DFT results

We ran DFT (PBEsol) on HfTiN2 (space group P4/mmm) and found that its density of states within about 0.4 eV of the Fermi energy is 0.403 states/eV per atom.
When an orthorhombic PbZrS₃(010) slab (space group Pnma, #62) (3.7 Å film) is calculated with DFT (PBEsol), the calculated lowest direct band-gap energy E_dir is 2.055 eV.
When an orthorhombic La₃Sc(100) slab (space group Imm2, #44) (3.6 Å film) is calculated with DFT (PBEsol), the ⟨dNN⟩ is 3.444 angstrom, the film thickness t from the outermost nuclear positions is 2.069 angstrom and the minimum nearest-neighbour distance is 3.435 angstrom.
When monoclinic Sn₇ZnO₈ (space group Cm, #8) is calculated with SevenNet-0+D3(BJ) (machine-learned potential), the bulk modulus is 24 GPa.
We ran DFT (PBE) on the (11-20) surface of In2PSb (space group R3m) (6.7 Å film) and found that its ⟨dNN⟩ is 2.646 angstrom, its film thickness t from the outermost nuclear positions is 5.277 angstrom and its minimum nearest-neighbour distance is 2.547 angstrom.
We ran DFT (PBEsol) on a neutral interstitial Cu atom (Cuᵢ) in rhombohedral Cr₂O₃ (space group R-3c, #167) (40-atom cell) (remark: doubtful) and found that its total spin moment per cell is 0.000 μB and its largest on-site spin moment is 2.107 μB.
We ran DFT-LDA on a monoclinic Ge₃Si(100) slab (space group C2/m, #12) (19.5 Å film, hydrogen-capped) and found that its ionization energy is 4.47 eV.
We ran HSE06@PBE on an orthorhombic In₂AlAs₃(010) slab (space group Imm2, #44) (18.9 Å film) and found that its electron affinity is 3.88 eV.
We ran DFT-LDA on a sheet of MgBr2 and found that its ionization energy is 7.44 eV.
We ran PET-OMat-S (machine-learned potential) on rhombohedral ZrNbBSi (space group R3m, #160) and found that its average volume per atom is 15.7 Å³ per atom.
When a rhombohedral MgZnO₂(11-20) slab (space group R3m, #160) (8.0 Å film) is calculated with DFT-LDA, the ionization energy is 5.73 eV.
We ran PBE+D3(BJ) on a sheet of CdCl2 (space group P-4m2) (1 layer) and found that its calculated lowest direct band-gap energy E_dir is 3.679 eV. As measured, bulk CdCl2 (R-3m) has a band gap of 6.4 eV (single crystal, near-normal-incidence reflectance).
We ran DFT (PBE) on a CsCl-type TiRu(110) slab (4.4 Å film) and found that its calculated band gap Eg is 0.00 eV. When bulk TiRu (B2, Pm-3m) is measured, the band gap is 0 eV (a metal, no gap).
When a tetragonal GeSiO₄(110) slab (space group I4₁md, #109) (6.5 Å film) is calculated with HSE06 hybrid DFT, the electron affinity is 4.90 eV.
When a (11-20)-oriented slab of VSe (about 7 Å thick, with S for the outermost Se) is calculated with DFT (PBE), the net magnetization is 1.05 Bohr magnetons per atom.
We ran HSE06@PBE on monoclinic Ga₄AlPAs₄ (space group Cm, #8) and found that its calculated widest band gap in the vicinity of the Fermi level is 1.649 eV and its calculated energy separation between the highest filled and lowest empty states is 1.649 eV.